Computed values

Within r²SCAN+rVV10, Tl2ZnI4 (P21) is found to have a volume per atom of 38.7 A^3/atom. As measured, Tl2ZnI4 (P21) has a volume of 38.66 Å³/atom (diffraction).